Simulation summary

crystal & space group & case & method & remark & result & experiment \\
\hline
HfZrSiGeO8 & P2 & - & DFT (PBE) & - & bulk modulus 178 GPa & - \\
SnCSi6 & Pm & - & DFT (PBEsol) & - & bulk modulus 99 GPa & - \\
Hf3CrN4 & P4/mmm & - & DFT (PBEsol) & - & density of states within about 0.4 eV of the Fermi level 0.340 states/eV per atom; spin polarisation near the Fermi level 11.63 %; largest spin moment on one atom 2.574 μB & - \\
ZnAuGe2(100) slab & Pmn2_1 & 8.0 Å film & DFT (PBEsol) & - & density of states within about 0.2 eV of the Fermi level 0.335 states/eV per atom & - \\
WMoSe4 & Pmmn & - & DFT-LDA & - & volume 19.8 Å³/atom & - \\
MgSnO3 & - & thin film exposing the (0001) face, about 10 Å thick, with Ca for the outermost Mg & revPBE+D3 & - & electron affinity 0.97 eV & - \\
RbLuOS(11-20) slab & R3m & 7.4 Å film & DFT (PBE) & - & surface energy 0.21 J/m2 & - \\
beta-GaAlO3(100) slab & - & 5.8 Å film & HSE06@PBE & - & calculated band gap 4.92 eV & GaAlO3 (alloy, R-3c): band gap = 6.45 eV (film, XPS energy-loss onset) \\
Mg6S2Se3Te & P3m1 & - & r2SCAN meta-GGA & - & lattice constant a 4.194 Å; lattice constant c 20.53 Å & - \\
Co2Ni(0001) slab & P-3m1 & 18.0 Å film & r2SCAN meta-GGA & - & magnetic moment 1.43 μB/atom & - \\
Sn2GeSi & R3m & - & DFT (PBEsol) & - & volume 27.6 Å³/atom & - \\
GeSi3(11-20) slab & R3m & 7.8 Å film, hydrogen-capped & RPBE & - & electron affinity 3.39 eV & - \\
WC-type MoN & P-6m2 & (11-20) surface, 5.7 Å film & DFT-LDA & - & work function 4.46 eV & MoN (phase not stated): work function = 5.33 eV (capacitor top electrode material) \\
CdO & Fm-3m & P substituting for O, 1 in 16 & DFT (PBE) & - & lattice constant a 4.835 Å; mean distance from the doped site to its 6 nearest neighbours 2.554 Å; change in volume per atom 3.308 % & - \\
Mg3Al2N4 & C2/c & Na substituting for Mg (12-fold site), 8.33% Na & DFT (PBE) & doubtful: the moment doesn't fit the electron count, so bands are partly filled on this k-mesh & net spin moment of the cell 0.587 μB; largest spin moment on one atom 0.050 μB & - \\
InTaS2Se2(001) slab & P2_1/c & 9.5 Å film & rev-vdW-DF2 & - & electron affinity 4.75 eV & - \\
Al3BN4 & Cmc21 & neutral Al interstitial, 32-atom cell & r2SCAN meta-GGA & - & largest shift of a host atom 0.933 Å & - \\
CrSi2 & P6_422 & neutral silicon-on-chromium antisite defect (Si_Cr), 27-atom cell & HSEsol & - & calculated gap between filled and empty levels 0.200 eV & - \\
AlCu(010) slab & P2_1/m & 6.8 Å film & DFT (PBEsol) & - & mean distance to the nearest neighbour 2.437 Å; distance between the film's outermost nuclei 5.579 Å; shortest distance between two atoms 2.355 Å & - \\
NaLiNb2O6 & R3 & - & r2SCAN meta-GGA & - & formation energy -2.81 eV/atom & - \\
hexagonal Na3Sb(10-10) slab & P6_3/mmc & 9.3 Å film & r2SCAN meta-GGA & doubtful: it includes the strain energy of another functional's geometry & surface energy 0.70 J/m2 & - \\
pyrite-type CoTe2(110) slab & - & 6.7 Å film & DFT (PBE) & - & work function 4.71 eV & - \\
PdNiGe2 & Pmc21 & (010) surface, 12.0 Å film & DFT (PBEsol) & - & density of states within about 0.2 eV of the Fermi level 0.483 states/eV per atom & - \\
EuB6 & Pm-3m & - & r2SCAN+D4 & doubtful & density of states within about 0.4 eV of the Fermi level 0.283 states/eV per atom; spin polarisation near the Fermi level 83.05 % & - \\
NbMo2 & Fmmm & niobium-site tantalum (Ta_Nb), 8.33% Ta & DFT (PBE) & - & density of states within about 0.4 eV of the Fermi level 0.576 states/eV per atom & - \\
beta-Si3N4 & P63/m & (0001) surface, 4.4 Å film & HSE06@PBE & - & electron affinity 4.06 eV & Si3N4 (amorphous): electron affinity = 2.1 eV \\
α-Ga2O3(0001) slab & R-3c & 9.0 Å film & DFT (PBE) & - & electron affinity 4.44 eV & Ga2O3 (C2/m): electron affinity = 4 eV \\
TiNI & - & nitrogen-site sulfur (S_N) in a sheet, 1 in 8 & DFT (PBEsol) & - & lattice constant a 3.515 Å; lattice constant b 4.076 Å; height between the outermost atoms 5.717 Å; mean distance from the doped site to its 4 nearest neighbours 2.370 Å; change in area per atom 4.239 % & - \\
NbSe2 & - & selenium-site arsenic (As_Se) in a sheet, 5.56% As & GFN1-xTB (tight binding) & - & density of states within about 0.4 eV of the Fermi level 0.850 states/eV per atom & - \\
Mo3WSi8 & Immm & - & PET-OMAD-S (machine-learned potential) & - & lowest optical phonon at the zone centre (negative if imaginary) 179.4 cm⁻¹ & - \\
Te3Se & Im-3m & - & DFT (PBEsol) & - & density 6.647 g/cm³; mean distance to the nearest neighbour 3.067 Å; lattice constant a 6.133 Å; mean distance from Te to its 6 nearest neighbours 3.067 Å; mean distance from Se to its 6 nearest neighbours 3.067 Å & - \\
SnBiSbSe4 & R3m & selenium-site chlorine (Cl_Se) (next to 3 Bi and 3 Sb), 1 in 16 & rev-vdW-DF2 & - & lattice constant a 4.155 Å; lattice constant c 39.51 Å; mean distance from the doped site to its 6 nearest neighbours 3.109 Å; change in volume per atom 0.502 % & - \\